First-principles data

With HSE, we obtain for SrCuO2 in Cmcm (+1% uniaxial strain along [010]) a cell volume per atom of 14 Å3/atom. Calculations on CsAlTe2 in Immm, no. 71 (pressurized to 8 GPa) with HSE yield a cell volume per atom of 31 Å3/atom. Calculations on BaSrTi2Sn4O12 in I4mm, no. 107 with GGA-PBEsol yield a cell volume per atom of 13 Å3/atom. Calculations on RaO in P6_3/mmc, no. 194 with PET-MAD-S 1.6 (machine-learned potential) yield a cell volume per atom of 23 Å3/atom. With SevenNet-0 (machine-learned potential), we obtain for Mn2IrRu2PtAl2 in P-4m2, no. 115 a cell volume per atom of 14 Å3/atom. Calculations on Ba2SO in C2/m (P2/m order with 25% unlike pairs) with SevenNet-l3i5 (machine-learned potential) yield a cell volume per atom of 27 Å3/atom. With GGA-PBEsol, we obtain for Y4H11F in Cm, no. 8 a cell volume per atom of 10 Å3/atom. Calculations on Cu3AsTe4 in Pmn2_1, no. 31 (ε_biax = -0.75% in the (001) plane) with GGA-PBEsol yield a cell volume per atom of 26 Å3/atom. In experiments on SiC (P3m1), the volume is 10.34 Å³/atom (diffraction). Calculations on 15R-SiC with MEAM (force field) yield a cell volume per atom of 10 Å3/atom. With PBE0, we obtain for RbKGeF6 in P312, no. 149 a cell volume per atom of 20 Å3/atom. With r²SCAN, we obtain for TiWAl10 in P312, no. 149 (ε_biax = +1.5% in the (0001) plane) (remark: doubtful) a cell volume per atom of 16 Å3/atom. Experimentally, TiO2 (Pnma) has a volume of 11.43 Å³/atom (diffraction). With GFN1-xTB (tight binding), we obtain for ramsdellite TiO2 in Pnma a cell volume per atom of 10 Å3/atom. Calculations on HfV2TiN2 in Pm with r²SCAN (remark: doubtful: the cell's symmetry or starting geometry may have kept it from a lower structure) yield a cell volume per atom of 12 Å3/atom. With GGA-PBEsol, we obtain for Ag2Sn2Te3 in P2_1/c, no. 14 a cell volume per atom of 27 Å3/atom. Calculations on Mg3RuPd2InPb2 in Amm2, no. 38 with PET-MAD-S 1.6 (machine-learned potential) yield a cell volume per atom of 19 Å3/atom. With MACE-MPA-0 (machine-learned potential), we obtain for Mg2Sc6O in Fm-3m, no. 225 (ε_biax = -2.4% in the (001) plane) a cell volume per atom of 21 Å3/atom.